Computed values

| Compound | Space group | System | observed | Method | Result |
|---|---|---|---|---|---|
| orthorhombic HfSe4Sn | Cmmm, orthorhombic | - | - | DFT (PBEsol) | density of states within about 0.2 eV of the Fermi level 0.189 states/eV per atom |
| FrK4Br5 | Immm | +3.6% uniaxial strain along [010], other dimensions held | - | DFT (PBEsol) | energy relative to the unstrained cell 4.191 meV/atom; uniaxial stress, positive in tension 0.894 GPa |
| cubic GeMnRhTi | F-43m, cubic | - | - | DFT-LDA | bulk modulus 245 GPa |
| trigonal Hg4S3Se3Zn2 | P3m1, trigonal | -0.75% biaxial strain in the (0001) plane | - | PET-OMAD-S (machine-learned potential) | lowest optical phonon at the zone centre (negative if imaginary) 16.62 cm⁻¹ |
| monoclinic Be2Hg4Se5Te | Cm, monoclinic | - | - | HSE06 hybrid DFT | calculated band gap 1.01 eV |
| hexagonal BN | - | at 2 GPa | BN (hexagonal layered, P63/mmc): smallest direct gap = 6.36 eV (film, 300 K, photocurrent excitation spectroscopy) | r2SCAN0 | calculated smallest direct gap 6.998 eV |
| monoclinic Al2N4ZnZr | Pm, monoclinic | - | - | GW (G0W0@r2SCAN) | calculated smallest direct gap 3.866 eV |
| YTi3Al8 | R3m | - | - | DFT (PBEsol) | density of states within about 0.4 eV of the Fermi level 0.516 states/eV per atom; shear modulus (Hill average) 84.16 GPa; Young's modulus (Hill average) 199.5 GPa; elastic constant C11 217.1 GPa; elastic constant C12 51.45 GPa; elastic constant C13 53.00 GPa |